First-principles data

| Compound | Space group | Case | lab value | Theory | Remark | Result |
|---|---|---|---|---|---|---|
| Ag2P2S7 | C2/m | - | - | SCAN+rVV10 | doubtful: it includes the strain energy of another functional's geometry | E_f -0.02 eV per atom |
| NbW₃Se₆Te₂ | P-6m2, no. 187 | - | - | mBEEF | doubtful: it includes the strain energy of another functional's geometry | E_f -0.42 eV per atom |
| Ca₅Bi₂O₂ | P4/mmm, no. 123 | - | - | SOGGA11 | - | volume per atom 25.7 Å³ per atom |
| RbKH2S2O6 | P1 | +3% uniaxial strain along [001] | - | r2SCAN | - | calculated lowest direct band-gap energy E_dir 5.404 eV |
| BaEu₄Y₄ | I4/mmm, no. 139 | - | - | LDA | - | total magnetic moment per atom 3.28 μ_B/atom |
| Ru₄Cu | Immm, no. 71 | under biaxial strain of +1.2% in the (001) plane | - | PET-OMat-S (machine-learned potential) | - | volume per atom 13.7 Å³ per atom |
| EuHCl | P4/nmm | +0.5% uniaxial strain along [110] | - | PBE0 | - | total magnetic moment per atom 2.33 μ_B/atom |
| ordered Zr₀.₅Ti₀.₅O₂ | P2/c, no. 13 | under biaxial strain of -1% in the (010) plane | unstrained Zr0.5Ti0.5O2 (alloy, Pbcn): band gap 3.65 eV (diffuse reflectance at room temperature) | LDA | - | calculated electronic band gap 2.99 eV |
| CeRhIn | P-62m, no. 189 | under biaxial strain of +1.5% in the (0001) plane | - | SOGGA11 | - | volume per atom 22.1 Å³ per atom |
| RbNiO₆I | P312, no. 149 | - | - | PBEsol | without LO-TO splitting | highest phonon wavenumber at q = 0 (without LO–TO splitting) 681 cm⁻¹ |
| IrCo₄NiGa₂ | R-3m, no. 166 | - | - | SevenNet-l3i5 (machine-learned potential) | - | VRH shear modulus G 36.21 GPa; aggregate Young's modulus Y (VRH) 102.7 GPa; single-crystal elastic constant C11 338.2 GPa; single-crystal elastic constant C12 182.7 GPa; single-crystal elastic constant C13 126.1 GPa; single-crystal elastic constant C33 345.4 GPa |
| Te₂Se | P6₃mc, no. 186 | +1.5% uniaxial strain parallel to [0001] | - | r²SCAN+D3(BJ) | - | volume per atom 30.6 Å³ per atom |
| CSe2 | P42/mnm | started as P42/mnm | - | DD-r²SCANH | - | calculated electronic band gap 4.59 eV |
| IrPt₅ | C2/m, no. 12 | under an applied pressure of 8 GPa | - | r2SCAN | - | lattice constant a 9.107 Å; cell length b 2.754 Å; lattice parameter c 7.780 Å; density ρ 21.96 g/cm^3; mean distance to the closest neighbouring atom 2.720 Å; min. Pt–1NN distance 2.707 Å |
| AgCuBi | I4/mmm | on the lattice of AgCuSn | - | PBEsol | - | DOS within ~0.2 eV of EF 0.387 states/eV per atom |
| Fe₃Co₄Si₂ | P-3m1, no. 164 | - | - | SevenNet-l3i5 (machine-learned potential) | without LO-TO splitting | highest phonon wavenumber at q = 0 (without LO–TO splitting) 299 cm⁻¹ |